First-principles data

r²SCAN run on defect pyrochlore NaSbO₃ (remark: without LO-TO splitting) finished: highest zone-center phonon frequency = 823 cm-1
r2SCAN+rVV10 run on beta-Li₂SO₄ in P2₁/c (remark: without LO-TO splitting) finished: highest zone-center phonon frequency = 1206 cm-1; vs observed: highest zone-centre phonon = 1194 cm⁻¹ (Raman)
r2SCAN+rVV10 run on RbVCl₆ in R3̄ (remark: without LO-TO splitting) finished: highest zone-center phonon frequency = 351 cm-1
r²SCAN run on RbAlF4 in Amm2 (remark: without LO-TO splitting) finished: highest zone-center phonon frequency = 704 cm-1
r²SCAN run on Rb₂PbGeBr₆ in Pc (remark: without LO-TO splitting) finished: highest zone-center phonon frequency = 215 cm-1
r²SCAN run on Ca₂TiGeO₆ in P2₁/c (remark: without LO-TO splitting) finished: highest zone-center phonon frequency = 829 cm-1
r2SCAN+rVV10 run on BiBr₃ in R3̄ (remark: without LO-TO splitting) finished: highest zone-center phonon frequency = 168 cm-1
r²SCAN run on La2O3 in Cmc21 (remark: without LO-TO splitting) finished: highest zone-center phonon frequency = 518 cm-1; vs observed: La2O3 (P-3m1): highest zone-centre phonon = 408 cm⁻¹ (single crystal, Raman spectroscopy)
r²SCAN run on KLiO in P63/mmc (remark: without LO-TO splitting) finished: highest zone-center phonon frequency = 549 cm-1
r²SCAN run on rhombohedral AgBiSe₂ in R3̄m (remark: without LO-TO splitting) finished: highest zone-center phonon frequency = 156 cm-1
r²SCAN run on antifluorite Na₂O (remark: without LO-TO splitting) finished: highest zone-center phonon frequency = 298 cm-1
r²SCAN run on LuBO₃ in Cmcm (remark: without LO-TO splitting) finished: highest zone-center phonon frequency = 1357 cm-1